Sc3Ag (#74) by r²SCAN -> formation energy -0.13 eV per atom
Cu4(SO4)Se (#2) by r2SCAN+rVV10 -> net magnetic moment 0.00 μB per atom
NiMoO4 (P-421m) by r2SCAN+U (remark: the magnetic order is undecided) -> largest atomic moment 1.66 μB, magnetisation 0.36 T, lead of parallel spins over the best other order 0.4 meV per magnetic atom [observed: NiMoO4 (C2/m): ordered moment = 1.62 μB (for Ni, 1.5 K, neutron powder diffraction)]
Cs2BaMo2O8 (#166) by r2SCAN+U -> density 4.67 g/cm³
Sn2SiTe6 (#2) by r2SCAN+rVV10 -> formation energy -0.15 eV per atom
EuNi3N3 (#25) by r²SCAN -> formation energy -0.29 eV per atom
(111) MgZr3O4N2 surface (#1) by r²SCAN (remark: may be polar) -> surface energy 1.67 J/m²
ScIrSbTe5 (#12) by r2SCAN+rVV10 -> formation energy -0.53 eV per atom
Co5GaB2 (#71) by r²SCAN -> volume 9.9 Å³ per atom
Au3B7O13Cl (#219) by r²SCAN -> density 6.36 g/cm³, energy above competing phases 77 meV/atom, cohesive energy 5.66 eV/atom
FeInTe2 (#43) by r2SCAN+rVV10 -> net magnetic moment 0.00 μB per atom
Bi2TeSe6 (#12) by r2SCAN+rVV10 -> net magnetic moment 0.00 μB per atom
(11-20) TiVTe2 surface (#194) by r2SCAN+rVV10 -> surface energy 0.88 J/m²
(02-21) ordered CdCr2Te0.5S3.5 surface (#160) by r²SCAN (remark: may be polar) -> surface energy 0.76 J/m²
Y3MgSn2 (#115) by r²SCAN -> net magnetic moment 0.37 μB per atom
MoSiO5 (P21) by r2SCAN+rVV10 -> formation energy -2.49 eV per atom